Calculated properties

W2SSe2Te (space group #8), 2D form, 1L by rev-vdW-DF2 -> directional harmonic mean hole mass ⟨1/mh*⟩⁻¹ 0.519 m_e
WSeTe (space group P-6m2), neutral W-on-Te antisite, under -0.5% of biaxial strain in the (0001) plane, 24-atom cell, from the pure elements by rev-vdW-DF2 (remark: doubtful) -> ΔEf 4.2 eV
ZnSiBi2 (space group #122) by PBEsol -> mean atomic volume 30 Å³/atom
Zn3S2Te (space group #146) by SevenNet-0 (machine-learned potential) -> second-order elastic constant C44 16.49 GPa, highest zone-center phonon frequency of the computed cell 250.8 cm^-1
HfTiSe2Te2 (space group #156), neutral Te(Se) center (next to 3 Ti), 24-atom cell, chemical potentials of the pure elements by r²SCAN+D3(BJ) -> ΔEf 0.7 eV
SrCo2As2 (space group #139) by PBEsol -> magnetization M 0.2 μB per atom
In2GaAlSb4 (space group #25), Te(Sb) center (next to 2 Al and 2 In), substitution level 1/16 by PBEsol -> unit-cell parameter a 4.481 Å, length of lattice vector b 8.997 Å, cell length c 6.362 Å, ⟨dNN⟩ (dopant site, 4-fold coordination) 2.850 Å, per-atom volume change ΔV/V0 1.369 %
β-Ge3N4, (0001) surface, 4.7 Å thick layer by HSE06@PBE -> computed band-gap energy 1.4 eV
IrPtNi2Si4 (space group #6), Pd(Ni) center (site 2 of 2), (100) biaxial strain ε∥ = -1% (ordered-cell indexing), 12.5% Pd by PBE -> DOS within ~0.4 eV of EF 0.260 states/eV per atom
Cs2SeBr6 (space group #225), Ba(Cs) center, substitution level 1/8 by r²SCAN+D4 -> computed max. energy gap near EF 1.942 eV, computed HOMO-LUMO energy gap ΔEHL 0.000 eV
wurtzite ZnS (space group #186), Cd(Zn) center, substitution level 1/18 by HSE06+D3(BJ) -> computed max. energy gap near EF 3.439 eV, computed HOMO-LUMO energy gap ΔEHL 3.439 eV; vs measured: undoped ZnS (2H, P63mc): band gap = 3.91 eV (2 K, gap at Gamma)
Ge2SiN4 (space group #9), neutral Li(i) center, 28-atom cell, chemical potentials of the pure elements by r²SCAN (remark: doubtful: it includes the strain energy of another functional's geometry) -> ΔEf 3.3 eV
PtPdGeSi (space group #11) by PBEsol -> mean atomic volume 15 Å³/atom
Cd2MgZnCl8, 2D form by HSE06@PBE -> valence band maximum below the vacuum level 9.0 eV
D024 HfPd3 (space group #194), neutral V(Hf) center (site 1 of 2), 32-atom simulation cell by r²SCAN -> average displacement of first-nearest-neighbor atoms away from the defect site -0.017 Å, greatest distance moved by any host atom 0.166 Å
ordered InSe0.5S0.5 (space group #160) by BLYP+D3(BJ) -> mean atomic volume 28 Å³/atom
ordered InP0.25As0.75 (space group #160), Se(As) center (site 1 of 3), substitution level 1/12 by r²SCAN (remark: doubtful) -> energy of substitution 0.1 eV
MoTe2, 2D form by RPBE -> DOS within ~0.4 eV of EF 0.293 states/eV per atom
α-Ga2O3, (0001) surface, 9.0 Å thick layer by rev-vdW-DF2 (remark: doubtful: it includes the strain energy of another functional's geometry) -> surface formation energy 1.3 J/m^2
anatase-type SnO2 by PBE -> mean atomic volume 14 Å³/atom; vs measured: SnO2 (P42/mnm): volume = 11.92 Å³/atom (diffraction)
ordered In0.2Ga0.8As (space group #160), (11-20) surface, 8.1 Å thick layer by PBEsol -> nearest-neighbor distance averaged over all atoms 2.454 Å, film thickness measured between the outermost atomic centers 7.144 Å, minimum interatomic distance 2.421 Å
InSn (space group #12) by PBEsol -> mean atomic volume 26 Å³/atom
Nb2WCN2 (space group Amm2) by PBEsol -> mean atomic volume 11 Å³/atom
wurtzite CdS (space group #186), neutral Li(i) center, 36-atom simulation cell by PBE -> greatest distance moved by any host atom 0.126 Å
YAlSi (space group #63) by PBE -> DOS within ~0.2 eV of EF 0.280 states/eV per atom
Mg2ZnO3 (space group #71), (001) surface, 9.1 Å thick layer by SevenNet-0 (machine-learned potential) -> surface formation energy 2.0 J/m^2
MnPd (space group #221), neutral V(Mn) center, 32-atom host supercell, Mn-rich regime by PET-OMat-S (machine-learned potential) -> ΔEf 0.9 eV
RuCuAl4 (space group #166) by r²SCAN -> DOS within ~0.4 eV of EF 0.364 states/eV per atom
m-HfO2, (001) surface, 10.6 Å thick layer by MACE-MPA-0 (machine-learned potential) -> surface formation energy 1.2 J/m^2
ZnCdTe2 (space group P-4m2) by HSE06@PBE -> computed band-gap energy 1.7 eV
YSc2In2N5 (space group #107) by PBEsol -> bulk modulus 183 GPa
Na2LiGaAs2 (space group #64), Ge(As) center (site 1 of 2), substitution level 1/8 by BLYP+D3 (remark: doubtful: the moment doesn't fit the electron count, so bands are partly filled on this k-mesh) -> net μ_spin per cell 0.552 Bohr magnetons, max. atomic spin moment ms 0.202 Bohr magnetons